DFT results

We ran r2SCAN on cubic AgGeF<sub>3</sub> (Pa-3, #205) and found that its ΔE<sub>f</sub> is -1.88 eV per atom. We ran r2SCAN on orthorhombic Y-Ag-Ga compound Y<sub>4</sub>AgGa<sub>3</sub> (Imma, #74) and found that its ΔE<sub>f</sub> is -0.64 eV per atom. We ran r2SCAN on tetragonal ZrTiN<sub>2</sub> (zirconium titanium nitride) (P4/mmm, #123) and found that its ΔE<sub>f</sub> is -1.86 eV per atom. We ran r²SCAN+rVV10 on monoclinic WRh<sub>3</sub>As<sub>5</sub> (tungsten rhodium arsenide) (P2<sub>1</sub>/c, #14) and found that its ΔE<sub>f</sub> is -0.39 eV per atom. We ran r²SCAN+rVV10 on monoclinic MoMn<sub>3</sub>As<sub>3</sub> (molybdenum manganese arsenide) (P2/m, #10) and found that its ΔE<sub>f</sub> is -0.35 eV per atom. We ran r²SCAN+rVV10 on tetragonal Cu<sub>2</sub>As (copper arsenide) (P4/nmm, #129) (nonmagnetic calculation) and found that its ΔE<sub>f</sub> is 0.00 eV per atom. We ran r2SCAN on ZnSiN2 (I-42d) and found that its ΔE<sub>f</sub> is -0.96 eV per atom. When cubic Mn-Au compound Mn<sub>3</sub>Au (Fm-3m, #225) is calculated with r2SCAN, the ΔE<sub>f</sub> is -0.17 eV per atom. When monoclinic CaZrSe<sub>3</sub> (calcium zirconium selenide) (P2<sub>1</sub>/m, #11) is calculated with r2SCAN, the ΔE<sub>f</sub> is -1.85 eV per atom. We ran r²SCAN+rVV10 on tetragonal Cu<sub>2</sub>SnPS<sub>4</sub>F (I-4, #82) and found that its ΔE<sub>f</sub> is -0.69 eV per atom. We ran r2SCAN on monoclinic CeFeAl<sub>3</sub>Si (cerium iron aluminum silicide) (P2<sub>1</sub>/m, #11) and found that its ΔE<sub>f</sub> is -0.34 eV per atom. We ran r2SCAN on monoclinic PbTiO<sub>3</sub> (lead titanate) (P2/c, #13) and found that its ΔE<sub>f</sub> is -2.49 eV per atom. Experiment gives PbTiO3 (P4mm) a formation enthalpy of -1191 kJ/mol (single crystal, 298 K, Knudsen effusion mass spectrometry with DSC heat capacities). When monoclinic Pt<sub>3</sub>AgO (platinum silver oxide) (P2/m, #10) is calculated with r2SCAN, the ΔE<sub>f</sub> is -0.18 eV per atom. When Cu3Be2O5 (P42/mmc) is calculated with r²SCAN+U, the ΔE<sub>f</sub> is -1.68 eV per atom. When FeGa4Al (I4/mcm) is calculated with r2SCAN, the ΔE<sub>f</sub> is -0.05 eV per atom. When SrScAlTiO6 (R3) is calculated with r2SCAN, the ΔE<sub>f</sub> is -3.43 eV per atom.